DFT results

| formula | symmetry | system | experiment | theory | remark | result |
|---|---|---|---|---|---|---|
| rhombohedral Rb₂KIn₃Sb₂ | R3̄m, No. 166 | - | - | DFT (r2SCAN) | - | mean atomic volume 35.3 Å³/atom |
| LiScTaCoCu2Al3 | Pm | +1.6% biaxial strain in the (001) plane, other dimensions held | - | hybrid DFT (HSE06) | - | N(E) within ~0.2 eV of E<sub>F</sub> 0.468 states/eV per atom; elastic strain energy 5.387 meV/atom; mean in-plane normal stress in the tension-positive convention 3.435 GPa |
| AuAgRh<sub>8</sub> | P2/m | - | - | vdW-DF3-opt1 | - | N(E) within ~0.2 eV of E<sub>F</sub> 1.278 states/eV per atom |
| andalusite (Al<sub>2</sub>SiO<sub>5</sub>) | - | under 8 GPa | Al2SiO5 (andalusite, Pnnm) at ambient pressure: band gap 9.2 eV (300 K, normal-incidence specular reflectance) | GW (G0W0 from HSE06) | - | calculated energy gap 8.40 eV |
| HfGeTe<sub>4</sub> | Cmc2<sub>1</sub> | under 1.5 GPa | HfGeTe4 (Cmc21): a = 3.979, b = 15.953, c = 10.973 Å (290 K, diffraction, on the paper's own axes); HfGeTe4 (orthorhombic, Cmc21) at ambient pressure: density 7.35 g/cm³ (113 K, X-ray density) | r2SCAN+rVV10 | - | lattice parameter a 3.967 Å; cell length c 10.93 Å; ρ 7.435 g/cm³; average nearest-neighbor distance 2.722 Å; mean Hf-site bond distance (CN = 8) 2.943 Å |
| BaCu2O2 | I41/amd | - | a = 5.722, c = 10.064 Å (diffraction) | DFT (r2SCAN) | doubtful | cell length c 10.06 Å; smallest first-neighbour distance of barium 2.626 Å |
| C<sub>2</sub>H<sub>6</sub>Zn | P2<sub>1</sub>/c | - | - | HSE06+BSE | - | ground-state direct-exciton binding energy 1.377 eV; energy of the lowest optically active exciton 4.615 eV; refractive index at 589 nm including excitonic effects 1.850 |
| cesium manganese bromide | P6<sub>3</sub>/mmc | +2% biaxial strain parallel to (0001) | unstrained CsMnBr3 (P63/mmc): volume 32.76 Å³/atom (diffraction) | PET-OMat-S (machine-learned potential) | not the ground state | mean atomic volume 36.3 Å³/atom |
| Ag<sub>2</sub>NiFe | P4mm | - | - | DFT-PBEsol | - | total magnetic moment per atom 0.84 μB per atom |
| RbMoBr6 | R-3m | - | - | hybrid DFT (HSE06) | - | mean atomic volume 36.0 Å³/atom |
| Cd4GeSiO8 | P2/m | +2.4% biaxial strain in the (010) plane, other dimensions held | - | hybrid DFT (HSE06) | - | average nearest-neighbor distance 2.007 Å; smallest first-neighbour distance of silicon 1.768 Å; distance from silicon to the furthest atom in its first coordination sphere 1.920 Å |
| Ni<sub>3</sub>Ca<sub>2</sub>As | R-3m | - | - | vdW-DF2 | - | N(E) within ~0.2 eV of E<sub>F</sub> 0.604 states/eV per atom |